DFT results

Compound  Space group  System  Functional  Remark  Result  measured
NiZnGa  P42/mmc  -  DFT (PBEsol)  -  cell volume per atom 15 Å³/atom  -
Hg1 Se2 Sn1  -  isolated sheet, two monolayers in the same orientation, selenium above selenium  HISS  -  theoretical lowest direct bandgap 0.292 eV  -
hexagonal C1 Ga1 Mn1 Zr1  P-6m2, #187  -  DFT (PBEsol)  -  net spin moment 0.3 Bohr magnetons per atom  -
orthorhombic Ni3 Pt3 Ti4  Amm2, #38  periodic 1/1 multilayer  hybrid DFT (HSE06)  -  cell volume per atom 14 Å³/atom  -
CrSCl  -  sheet, two layers, turned 180°, Cl over Cr  LAK  doubtful  electron affinity (EA) 5.7 eV  -
tetragonal Au1 Cu1 Ni2 Sn8  P4/mmm, #123  periodic 1/1 multilayer  DFT (LDA)  doubtful: it includes the strain energy of another functional's geometry  E_form -0.1 eV/atom  -
orthorhombic B2 Ir2 Sr1  Fddd, #70  -  DFT (r2SCAN)  -  cell volume per atom 15 Å³/atom  volume = 15.19 Å³/atom (diffraction)
monoclinic B1 C1 W1  P2/m, #10  periodic 1/1 multilayer  PBEsol+SOC  -  theoretical energy band gap 0.0 eV  -
tetragonal Au1 Cd1 Co1 Ta1  I-4m2, #119  -  DFT (PBEsol)  -  DOS within ~0.4 eV of EF 0.613 states/eV per atom; DOS spin polarization near EF -18.23 %; maximum local spin moment 1.031 μ_B  -
orthorhombic Ag3 Sn1  Imm2, #44  -  LAK  -  optical reflectance for 589 nm light 71.97 %; refractive index at 589 nm 2.159; k at 589 nm 4.564; refractive index at 193 nm 0.926; k at 193 nm 1.575  -
orthorhombic Au1 Pb1 Sn1 Sr1  Amm2, #38  periodic 1/1 multilayer  WC  -  DOS within ~0.4 eV of EF 0.384 states/eV per atom  -
tetragonal Co4 Mn1 Sn2 Ti1  P4/nmm, #129  periodic 2/2 multilayer  DFT (PBEsol)  -  E_form -0.3 eV/atom  -
monoclinic magnesium sesquicarbide  C2/m, #12  -  DFT (PBEsol)  -  E_onset (α = 10 μm⁻¹) 2.678 eV; optical reflectance for 589 nm light 30.40 %; refractive index at 589 nm 3.458; k at 589 nm 0.000; refractive index at 193 nm 1.621; k at 193 nm 0.975  -
tetragonal Ni1 Ru1  P4/nmm, #129  -  DFT (PBEsol)  -  cell volume per atom 12 Å³/atom  -
monoclinic Pb1 Se1 Sn1 Te1  Pc, #7  periodic 2/2 multilayer  hybrid DFT (HSE06)  -  theoretical energy band gap 0.8 eV  -
CaLaTeSe  P4mm  2 + 2 superlattice  HSE12  -  DOS within ~0.4 eV of EF 0.281 states/eV per atom  -